When Ba₄As₂O (No. 107) is calculated with DFT-HSE06, the volume is 33.0 Å^3/atom.

We ran DFT-r2SCAN on the titanium iron silicide TiFeSi (No. 62) and found that its volume is 13.4 Å^3/atom. In experiments on TiFeSi (Ima2), the volume is 13.23 Å³/atom (diffraction).

We ran DFT-r2SCAN on LiScAs2O7 (C2) and found that its volume is 12.5 Å^3/atom.

We ran DFT-r2SCAN on the silver tin telluride Ag₂SnTe₃ (No. 9) and found that its volume is 33.6 Å^3/atom.

We ran DFT-HSE06 on lead chlorofluoride (No. 131) and found that its volume is 23.9 Å^3/atom. When PbClF (P4/nmm) is measured, the volume is 20.40 Å³/atom (diffraction).

We ran DFT-r2SCAN on U₂BeSi₄B₃ (No. 25) and found that its volume is 13.1 Å^3/atom.

When the barium iridium hydride Ba₂IrH₅ (No. 129) is calculated with DFT-r2SCAN, the volume is 16.4 Å^3/atom.

We ran DFT-PBE on Tl3BiCl6 (P42/mmc) and found that its volume is 33.7 Å^3/atom.